We ran HSE06 on Cu2In2TeS3 (C2) and found that its computed direct band gap is 1.16 eV, its mass per unit volume is 5.11 g cm⁻³ and its energy relative to the most stable decomposition products is 29 meV atom⁻¹. When monoclinic Cu2CdSiTe2Se2 (C2) is calculated with HSE06, the computed direct band gap is 1.36 eV. We ran r2SCAN on Rb2LiGaF6 (R-3m) and found that its computed direct band gap is 7.47 eV. We ran HSE06 on rhombohedral Ba2SrTeO6 (R-3) and found that its computed direct band gap is 5.41 eV. We ran HSE06 on tetragonal ordered GaSb0.5P0.5 (I-42d) and found that its computed direct band gap is 1.60 eV. Measurements on BiCuOSe (P4/nmm) find a band gap of 0.82 eV (powder, infrared diffuse reflectance). We ran HSE06 on tetragonal BiCuOSe (P4/nmm) and found that its computed direct band gap is 1.23 eV and its computed fundamental gap including spin–orbit effects is 0.72 eV. When trigonal BaZr(PO4)2 (P-3m1) is calculated with HSE06, the computed direct band gap is 5.76 eV and the computed fundamental gap including spin–orbit effects is 5.66 eV. As measured, ZnGa2S4 (I-4) has a density of 3.7 g/cm³. We ran HSE06 on defect chalcopyrite ZnGa2S4 (I-4) and found that its computed direct band gap is 3.49 eV, its computed fundamental gap including spin–orbit effects is 3.47 eV, its mass per unit volume is 3.71 g cm⁻³ and its energy relative to the most stable decomposition products is -29 meV atom⁻¹.